Computed values

- W2Mo3Si3 in Ibam: r2SCAN theoretical band gap Eg 0.00 eV
- Ba2MnRuO6 in C2/m: HSE06 theoretical band gap Eg 1.43 eV
- CaMn8S16 in P-3m1: HSE06 theoretical band gap Eg 0.00 eV
- LaSbOSe2 in P4/nmm: r2SCAN+rVV10 theoretical band gap Eg 0.00 eV; vs lab value: band gap = 1.0 eV (powder, diffuse reflectance)
- RbTlHfS3 in P2_1/m: HSE06 theoretical band gap Eg 2.02 eV
- Ba3LaScS6 in R-3c: HSE06 theoretical band gap Eg 2.99 eV
- SrPt3Sn2 in P6/mmm: HSE06 theoretical band gap Eg 0.00 eV
- LaCuZr2N4 in Cmcm: HSE06 theoretical band gap Eg 0.88 eV
- CaV2O4 in P1: HSE06 theoretical band gap Eg 2.16 eV; vs lab value: CaV2O4 (calcium ferrite type, Pnma): optical gap = 0.07 eV (polycrystal, onset of interband conductivity, optical conductivity)
- Fe2Nb5VSe20 in Pm: r2SCAN+rVV10 theoretical band gap Eg 0.00 eV
- BaIrIn in C2/m: r2SCAN theoretical band gap Eg 0.00 eV
- C16H10CrO6S in P2_1/m: r2SCAN+rVV10 theoretical band gap Eg 2.17 eV